First-principles data

We ran PET-OMAD-S (machine-learned potential) on SnBaS3 in P63/mmc (remark: without LO-TO splitting) and found that its highest phonon wavenumber at q = 0 (without LO–TO splitting) is 338 1/cm.

When inverse spinel magnesium orthostannate in Imma ([010], [001] shear strain component = +4.5%) is calculated with PBE+D3, the effective mass of electrons is 0.29 m_e.

When TiSnC2 in R-3m is calculated with PBEsol, the a-axis lattice constant is 3.214 Å, the c-axis length is 15.55 Å, the D_calc is 6.825 g/cc, the mean nearest-neighbour distance is 2.238 Å, the minimum first-shell coordination distance d_min of C is 2.211 Å and the maximum distance from C to its first-shell neighbors is 2.318 Å.

We ran PET-MAD-S 1.6 (machine-learned potential) on SrCu4CTe in R3m (remark: without LO-TO splitting) and found that its highest phonon wavenumber at q = 0 (without LO–TO splitting) is 552 1/cm.

In experiments on Cu3SbS4 (famatinite, I-42m), the band gap is 0.74 eV (298 K). We ran HSE06 on Cu3SbS4 in I-43m and found that its calculated minimum direct band gap is 1.703 eV.

When Sn3Si2GeO12 in P2 is calculated with PBE, the a-axis lattice constant is 5.889 Å, the lattice constant b is 5.371 Å, the c-axis length is 8.572 Å, the D_calc is 4.181 g/cc, the mean nearest-neighbour distance is 1.752 Å and the β angle of the conventional unit cell is 97.44 °.

We ran r2SCAN+D3(BJ) on NaHZr2O5 in Cm and found that its effective mass of electrons is 1.27 m_e.

We ran PW91 on HfNb4C5 in R-3m and found that its DOS near E_F (about ±0.2 eV) is 0.261 states/eV per atom.

We ran GFN1-xTB (tight binding) on AlGa3As4 in Cm ((001) biaxial strain, ε = -1%) and found that its energy difference ΔE with respect to the unstrained lattice is 1.395 meV/atom and its mean in-plane stress σ_∥ (positive = tensile) is -0.992 GPa.

When FeMnLa2O6 in R-3 (uniaxial strain ∥ [0001]: +2%) is calculated with PBEsol (remark: not the ground state), the a-axis lattice constant is 5.492 Å, the c-axis length is 13.47 Å, the D_calc is 6.861 g/cc, the mean nearest-neighbour distance is 2.030 Å, the minimum first-shell coordination distance d_min of O is 1.932 Å and the maximum distance from O to its first-shell neighbors is 2.023 Å.

When TiSi3O8 in P3m1 is calculated with MACE-MPA-0+D3(BJ) (machine-learned potential), the formation energy is -2.95 eV per atom.

In experiments on InN (F-43m), the highest zone-centre phonon is 457 cm⁻¹ (film, Raman scattering). When rock-salt InN in Fm-3m (-2.25% biaxial strain in the (001) plane) is calculated with PBEsol (remark: without LO-TO splitting), the highest phonon wavenumber at q = 0 (without LO–TO splitting) is 358 1/cm.

When a two-dimensional structure of copper dichloride (CuCl2) (ε_biax = +2% in plane) is calculated with r2SCAN, the total magnetic moment per atom is 0.33 μ_B/atom.

We ran PBE+D3(BJ) on MoWO4 in P-6m2 (remark: doubtful) and found that its low-frequency dielectric constant is 10.9.

When a sheet of SnS2 (+1.5% biaxial strain in its plane) is calculated with r2SCAN, the effective mass of electrons is 0.39 m_e.

As measured, MnSr2O4 (I4/mmm) has a volume of 12.80 Å³/atom (diffraction). We ran SevenNet-0 (machine-learned potential) on Ruddlesden-Popper MnSr2O4 and found that its volume is 13.4 Å^3/atom.

When AlBN2 in P-4m2 is calculated with r2SCAN0, the calculated energy gap is 5.50 eV.

We ran PBEsol on FeTiAs in P-62m and found that its total magnetic moment per atom is 0.41 μ_B/atom.

Measurements on SiC (R3m) find a volume of 10.33 Å³/atom (diffraction). We ran r2SCAN on rock-salt carborundum and found that its volume is 8.3 Å^3/atom.

When PtSnVSe6 in P3m1 (uniaxial strain ∥ [11-20]: +1%) is calculated with LDA, the total magnetic moment per atom is 0.14 μ_B/atom.

When PtIr6Fe in P4/mmm is calculated with PBEsol, the total magnetic moment per atom is 0.29 μ_B/atom.

We ran r2SCAN on NiAs-type chromium(II) telluride in P63/mmc (uniaxial strain ∥ [11-20]: +1%) and found that its mean ε_trans is -0.379 %.

When Cd4MgTe5 in Imm2 is calculated with MACE-MPA-0 (machine-learned potential), the formation energy is -0.57 eV per atom.

In the lab, unstrained AlN (P63mc) shows a volume of 10.43 Å³/atom (diffraction). We ran r2SCAN on AlN in F-43m (+1% uniaxial strain along [001]) and found that its volume is 10.5 Å^3/atom.

Experiment gives unstrained Mn2Sb (P4/nmm) a volume of 18.17 Å³/atom (diffraction). We ran PET-OMat-S (machine-learned potential) on tetragonal dimanganese antimonide in P4/nmm (uniaxial strain ∥ [001]: -1.5%) and found that its volume is 16.6 Å^3/atom.

When dipotassium hexabromoosmate (K2OsBr6) in Fm-3m is calculated with HSEsol, the total magnetic moment per atom is 0.22 μ_B/atom.

We ran MACE-MPA-0 (machine-learned potential) on Ni2InSb in P21 (remark: without LO-TO splitting) and found that its highest phonon wavenumber at q = 0 (without LO–TO splitting) is 191 1/cm.

When WNbCSi in R3m is calculated with r2SCAN+rVV10, the DOS near E_F (about ±0.2 eV) is 0.756 states/eV per atom and the average electron speed at the Fermi level is 4.007 10⁵ m/s.

When PbTiSe3 in R3m is calculated with LDA, the volume is 23.2 Å^3/atom.

When MoZrSe2Te2 in Cm (+2% axial strain along [001] at fixed cross-section) is calculated with PBE+D3(BJ), the DOS near E_F (about ±0.2 eV) is 0.558 states/eV per atom, the energy difference ΔE with respect to the unstrained lattice is 2.834 meV/atom and the σ (uniaxial, tension positive) is 1.957 GPa.

When MoW2Ta in P2/m (uniaxial strain ∥ [010]: -2%) is calculated with PBE, the volume is 16.3 Å^3/atom.

When In2AlN3 in P-3m1 (at 4 GPa) is calculated with MACE-MPA-0 (machine-learned potential), the volume is 11.2 Å^3/atom.